{"formula": "As2GaIn3Sb2", "sg": "Cm", "xc": "DFT-PBEsol", "volume [Å^3/atom]": 30}
{"formula": "CrGe4V3Zr4", "sg": "C2/m", "case": "at 5 GPa", "xc": "DFT-PBEsol", "volume [Å^3/atom]": 16}
{"formula": "BaCd4La", "sg": "F-43m", "xc": "DFT-HSE06", "volume [Å^3/atom]": 28}
{"formula": "Al3Au4GaMg4", "sg": "P-43m", "xc": "MACE-MPA-0 (machine-learned potential)", "volume [Å^3/atom]": 20}
{"formula": "NbRu7", "sg": "Cmm2", "xc": "DFT-PBEsol", "volume [Å^3/atom]": 14}
{"formula": "Cd2HgMgSe4", "sg": "I-42m", "case": "ε_biax = +2.4% in the (001) plane", "xc": "DFT-r2SCAN", "volume [Å^3/atom]": 29}
{"formula": "Mg2SSe", "sg": "I-42d", "case": "-2% biaxial strain in the (001) plane", "xc": "DFT-r2SCAN", "volume [Å^3/atom]": 24}
{"formula": "Ge2LaMnPd", "sg": "I-4m2", "xc": "MACE-MPA-0 (machine-learned potential)", "volume [Å^3/atom]": 20}
{"formula": "BaCaSe2", "sg": "P4/mmm", "xc": "PBEsol+D3(BJ)", "volume [Å^3/atom]": 30}
{"formula": "CaI4Li2", "sg": "Cmmm", "xc": "DFT-PBEsol", "volume [Å^3/atom]": 31}
{"formula": "Hf3TiS8", "sg": "R-3m", "xc": "DFT (LDA)", "volume [Å^3/atom]": 20}
{"formula": "CTiW", "sg": "P31m", "xc": "DFT-r2SCAN", "volume [Å^3/atom]": 12}
{"formula": "InO2V", "sg": "R-3m", "xc": "MACE-MPA-0 (machine-learned potential)", "volume [Å^3/atom]": 14}
{"formula": "GeSi2Sn", "sg": "Cc", "case": "+2% uniaxial strain parallel to [001]", "xc": "LAK", "volume [Å^3/atom]": 25}
{"formula": "NaCl-type indium(III) phosphide", "xc": "DFT-r2SCAN", "volume [Å^3/atom]": 21, "expt.": "InP (F-43m): volume = 25.41 Å³/atom (diffraction)"}
{"formula": "Cl6SnZr", "sg": "R-3", "xc": "DFT (LDA)", "volume [Å^3/atom]": 24}
{"formula": "AsBaSb", "sg": "Amm2", "case": "at 4.5 GPa", "xc": "r2SCAN+SOC", "volume [Å^3/atom]": 30}
{"formula": "AlC2GeNb4", "sg": "P-6m2", "xc": "PET-OMat-S (machine-learned potential)", "volume [Å^3/atom]": 15}
{"formula": "W2Zr3", "sg": "I4/mmm", "xc": "r2SCAN-L", "volume [Å^3/atom]": 20}
{"formula": "Nb2AlC", "sg": "R3m", "xc": "DFT-PBEsol", "volume [Å^3/atom]": 14}
{"formula": "BiCsKScSe4", "sg": "P2/m", "xc": "r2SCAN+D3(BJ)", "volume [Å^3/atom]": 30}
{"formula": "Cu4IrTa", "sg": "F-43m", "xc": "DFT-r2SCAN", "volume [Å^3/atom]": 13}
{"formula": "Al3NP2", "sg": "P3m1", "xc": "DFT-PBEsol", "volume [Å^3/atom]": 17}
{"formula": "Ruddlesden-Popper Ba2O4Zr", "case": "ε_biax = -4.5% in the (001) plane", "xc": "DFT-HSE06", "volume [Å^3/atom]": 16, "expt.": "unstrained Ba2O4Zr (I4/mmm): volume = 17.16 Å³/atom (diffraction)"}